Compound & Space group & Case & Theory & Remark & Result & experimental value \\
\hline
L10 CuPd & P4/mmm & - & PBE & doubtful & near-Fermi-level density of states (DOS, window half-width ≈ 0.4 eV) 0.656 states/eV per atom & - \\
Bi$_{2}$Pt & Pa$\bar{3}$ & lattice parameters set to PtSb$_{2}$ values & PBE & - & near-Fermi-level density of states (DOS, window half-width ≈ 0.4 eV) 0.236 states/eV per atom & - \\
TiAl & P-6m2 & 1 + 1 superlattice & PBEsol & - & near-Fermi-level density of states (DOS, window half-width ≈ 0.4 eV) 1.077 states/eV per atom; maximum local spin moment 0.054 μ_B; Drude ħω_p (rms average over x, y and z) 4.741 eV; bare in-plane plasma frequency ω$_{p}$,ab 5.191 eV; unscreened plasma frequency along c 3.677 eV; ρ × λ (directional average) 7.856 10⁻¹⁶ Ω m² & - \\
Al$_{3}$Hf & Fmmm & - & PBE & - & near-Fermi-level density of states (DOS, window half-width ≈ 0.4 eV) 0.335 states/eV per atom & - \\
Al$_{2}$TaTi & P4/mmm & (2,2) superlattice & PBEsol & - & near-Fermi-level density of states (DOS, window half-width ≈ 0.4 eV) 0.648 states/eV per atom & - \\
AlB2-type VB2 & P6/mmm & - & LAK & - & near-Fermi-level density of states (DOS, window half-width ≈ 0.4 eV) 0.351 states/eV per atom & - \\
Ba3ZnCd2 & P-3m1 & - & PBEsol & - & near-Fermi-level density of states (DOS, window half-width ≈ 0.4 eV) 0.820 states/eV per atom; mixing enthalpy with respect to Pm$\bar{3}$m BaCd and Pm$\bar{3}$m BaZn 5.773 meV/atom; G$_{H}$ 15.19 GPa; E$_{Hill}$ 37.69 GPa; highest Γ-point phonon frequency of the simulation cell 95.25 cm^-1; Hill-averaged Poisson ratio 0.241 & - \\
AlB$_{2}$ & P6/mmm & - & SCAN & - & near-Fermi-level density of states (DOS, window half-width ≈ 0.4 eV) 0.120 states/eV per atom & - \\
Al$_{3}$CoIr$_{2}$ & P$\bar{3}$m1 & - & LAK & doubtful & near-Fermi-level density of states (DOS, window half-width ≈ 0.4 eV) 0.290 states/eV per atom & - \\
Li & Fm-3m & - & r2SCAN & - & near-Fermi-level density of states (DOS, window half-width ≈ 0.4 eV) 0.441 states/eV per atom; Drude ħω_p (rms average over x, y and z) 6.899 eV; ρ × λ (directional average) 9.598 10⁻¹⁶ Ω m²; total energy with respect to the body-centered cubic phase 1.62 meV/atom & Li (Im-3m): plasma energy = 6.4 eV (Drude fit to optical data) \\
alpha-Ca & - & - & r2SCAN & - & near-Fermi-level density of states (DOS, window half-width ≈ 0.4 eV) 1.037 states/eV per atom & - \\
ullmannite-type PdSSb & - & - & PBEsol & - & near-Fermi-level density of states (DOS, window half-width ≈ 0.4 eV) 0.406 states/eV per atom; G$_{H}$ 38.70 GPa; E$_{Hill}$ 103.5 GPa; C$_{11}$ 174.2 GPa; C$_{12}$ 72.19 GPa; C$_{44}$ 32.13 GPa & - \\
MoW$_{3}$ & Fm$\bar{3}$m & - & PBEsol & - & near-Fermi-level density of states (DOS, window half-width ≈ 0.4 eV) 0.529 states/eV per atom; G$_{H}$ 149.4 GPa; E$_{Hill}$ 387.1 GPa; highest Γ-point phonon frequency of the simulation cell 220.2 cm^-1; enthalpy of mixing ΔH$_{mix}$ with respect to pure Im$\bar{3}$m molybdenum and Im$\bar{3}$m tungsten -3.015 meV/atom; Hill-averaged Poisson ratio 0.295 & - \\
GaNi & R$\bar{3}$m & - & LDA & - & near-Fermi-level density of states (DOS, window half-width ≈ 0.4 eV) 0.452 states/eV per atom & - \\
rock-salt CNb & - & - & LDA & doubtful & near-Fermi-level density of states (DOS, window half-width ≈ 0.4 eV) 0.350 states/eV per atom & - \\
LaPb3 & Pm-3m & - & SCAN & doubtful & near-Fermi-level density of states (DOS, window half-width ≈ 0.4 eV) 0.533 states/eV per atom & - \\
white tin (Sn) & - & - & LAK & - & near-Fermi-level density of states (DOS, window half-width ≈ 0.4 eV) 0.425 states/eV per atom & - \\
B$_{6}$Ta$_{2}$V & R$\bar{3}$m & - & PBE & - & near-Fermi-level density of states (DOS, window half-width ≈ 0.4 eV) 0.407 states/eV per atom; mixing enthalpy with respect to P6/mmm TaB$_{2}$ and P6/mmm VB$_{2}$ 10.77 meV/atom & - \\
AgCa$_{3}$ & Pm$\bar{3}$m & - & PW91 & doubtful & near-Fermi-level density of states (DOS, window half-width ≈ 0.4 eV) 0.940 states/eV per atom & - \\
fcc La & Fm-3m & - & PBEsol & - & near-Fermi-level density of states (DOS, window half-width ≈ 0.4 eV) 1.622 states/eV per atom; highest Γ-point phonon frequency of the simulation cell 101.5 cm^-1 & - \\
AuTa$_{3}$ & Fm$\bar{3}$m & - & SCAN & - & near-Fermi-level density of states (DOS, window half-width ≈ 0.4 eV) 0.770 states/eV per atom & - \\
LaLi$_{3}$ & Pm$\bar{3}$m & - & PBEsol & - & near-Fermi-level density of states (DOS, window half-width ≈ 0.4 eV) 1.383 states/eV per atom; highest Γ-point phonon frequency of the simulation cell 268.3 cm^-1 & - \\
AgFe$_{3}$ & Pm$\bar{3}$m & - & PBE & - & near-Fermi-level density of states (DOS, window half-width ≈ 0.4 eV) 0.969 states/eV per atom; spin polarization ratio near the Fermi energy -50.70 %; maximum local spin moment 2.542 μ_B & - \\
Pb & Fm-3m & - & PBE & doubtful & near-Fermi-level density of states (DOS, window half-width ≈ 0.4 eV) 0.513 states/eV per atom & - \\
L10 AgPd & P4/mmm & - & r2SCAN & - & near-Fermi-level density of states (DOS, window half-width ≈ 0.4 eV) 0.452 states/eV per atom & - \\
IrRh & P4/mmm & - & PBE & - & near-Fermi-level density of states (DOS, window half-width ≈ 0.4 eV) 1.228 states/eV per atom; enthalpy of mixing ΔH$_{mix}$ with respect to pure Fm$\bar{3}$m iridium and Fm$\bar{3}$m rhodium -12.66 meV/atom & - \\
rock-salt CTa & - & - & PBEsol & doubtful & near-Fermi-level density of states (DOS, window half-width ≈ 0.4 eV) 0.310 states/eV per atom & - \\
CHf$_{4}$N$_{3}$ & Pm$\bar{3}$m & - & PBEsol & doubtful & near-Fermi-level density of states (DOS, window half-width ≈ 0.4 eV) 0.259 states/eV per atom; mixing enthalpy with respect to Fm$\bar{3}$m HfC and Fm$\bar{3}$m HfN -38.87 meV/atom & - \\
Ga-I & - & - & SCAN & - & near-Fermi-level density of states (DOS, window half-width ≈ 0.4 eV) 0.214 states/eV per atom & - \\
GaPt$_{3}$ & I4/mcm & - & r2SCAN & - & near-Fermi-level density of states (DOS, window half-width ≈ 0.4 eV) 0.511 states/eV per atom & - \\
PbScSe$_{2}$ & P4/mmm & - & LAK & - & near-Fermi-level density of states (DOS, window half-width ≈ 0.4 eV) 0.587 states/eV per atom & - \\
rock-salt AsSn & - & - & PBE & doubtful & near-Fermi-level density of states (DOS, window half-width ≈ 0.4 eV) 0.379 states/eV per atom & - \\